DFT results

formula, space group, case, theory, result, experimental value
Sr2HfZrO6, P4/mmm, at 10 gigapascals, PBEsol, lattice constant a 4.043 Å; lattice constant c 8.088 Å; density 6.794 g/cm³; mean distance to the nearest neighbour 2.184 Å; shortest distance from Hf to its first shell of neighbours 2.010 Å; longest distance from Hf to its first shell of neighbours 2.022 Å, -
parkerite-type Pd3Bi2Se2, -, +2% (010) biaxial strain, PBEsol, lattice constant a 11.93 Å; lattice constant b 8.240 Å; lattice constant c 8.554 Å; density 9.749 g/cm³; mean distance to the nearest neighbour 2.565 Å; shortest distance from Bi to its first shell of neighbours 2.790 Å, "Pd3Bi2Se2 (monoclinic parkerite-type, C2/m): a = 11.74, b = 8.434, c = 8.416 Å (single crystal, 296 K, single-crystal XRD, on the paper's own axes)"
RbLuPI, R3m, at 4 gigapascals, PBEsol, lattice constant a 4.051 Å; lattice constant c 24.06 Å; density 6.093 g/cm³; mean distance to the nearest neighbour 2.886 Å; mean distance from the P site to its 3 nearest neighbours 2.605 Å, -
Cs2Pb2Cl3Br3, P-4m2, -1% (001) biaxial strain, PBEsol, lattice constant a 5.691 Å; lattice constant c 11.53 Å; density 4.564 g/cm³; mean distance to the nearest neighbour 3.071 Å; shortest distance from Cs to its first shell of neighbours 3.945 Å; longest distance from Cs to its first shell of neighbours 4.158 Å, -
AuInSn3, Cc, -0.5% uniaxial strain along [001], r2SCAN, lattice constant a 11.71 Å; lattice constant b 6.561 Å; lattice constant c 6.559 Å; density 8.807 g/cm³; mean distance to the nearest neighbour 2.873 Å; shortest distance from Sn to its first shell of neighbours 2.856 Å, -
Al4NPSb2, R3m, at 0.5 gigapascals, r2SCAN, lattice constant a 3.928 Å; lattice constant c 39.22 Å; density 3.769 g/cm³; mean distance to the nearest neighbour 2.297 Å; shortest distance from P to its first shell of neighbours 2.343 Å; longest distance from P to its first shell of neighbours 2.410 Å, -
V2Cr2BP2, P-62m, -, PBE, lattice constant a 9.481 Å; lattice constant c 3.151 Å, -
GeSb2S4, I-4m2, at 1 gigapascals, PBEsol, lattice constant a 5.391 Å; lattice constant c 10.64 Å; density 4.769 g/cm³; mean distance to the nearest neighbour 2.666 Å; mean distance from the S site to its first shell of neighbours 2.688 Å, -
Hf3VCN3, Amm2, -, PBE, lattice constant a 3.179 Å; lattice constant b 9.016 Å; lattice constant c 6.338 Å; density 11.71 g/cm³; mean distance to the nearest neighbour 2.217 Å; shortest distance from V to its first shell of neighbours 2.134 Å, -
SnGe6Si, Cm, -1.5% (001) biaxial strain, PBEsol, lattice constant a 14.87 Å; lattice constant b 4.001 Å; lattice constant c 7.056 Å; density 5.162 g/cm³; mean distance to the nearest neighbour 2.440 Å; shortest distance from Sn to its first shell of neighbours 2.529 Å, -
RbCoVO4, Pna21, -, PBE+U, lattice constant a 9.042 Å; lattice constant b 9.771 Å; lattice constant c 5.729 Å, -
Cd3Se2Te, Cmc21, +1% (010) biaxial strain, PBEsol, lattice constant a 4.445 Å; lattice constant b 23.09 Å; lattice constant c 7.125 Å; density 5.657 g/cm³; mean distance to the nearest neighbour 2.675 Å; shortest distance from Cd to its first shell of neighbours 2.646 Å, -